Calculations on KP2 [Fd-3m] with PBE yield an average volume per atom of 20.5 Å³ per atom.
Calculations on Zr4SSe7 [C2] with r²SCAN yield an average volume per atom of 33.7 Å³ per atom.
With rVV10, we obtain for rhombohedral chromic chloride (ε_[11-20] = -1.5%, uniaxial) an average volume per atom of 22.1 Å³ per atom. In the lab, unstrained CrCl3 (P3212) shows a volume of 22.60 Å³/atom (diffraction).
With PBEsol, we obtain for LaScAl2O6 [R32] an average volume per atom of 10.2 Å³ per atom.
With PET-MAD-S 1.6 (machine-learned potential), we obtain for pyrite-type platinum diantimonide [Pa-3] an average volume per atom of 23.1 Å³ per atom. Measurements on PtSb2 (Pa-3) find a volume of 22.28 Å³/atom (diffraction).
Calculations on Sn2PbSi [Pmm2] with PET-OMAD-S (machine-learned potential) yield an average volume per atom of 32.1 Å³ per atom.
Calculations on LiBaBi [P-6m2] with rSCAN yield an average volume per atom of 34.1 Å³ per atom.
Calculations on ordered In0.5Al0.5P [R3m] with r2SCAN+rVV10 yield an average volume per atom of 22.9 Å³ per atom.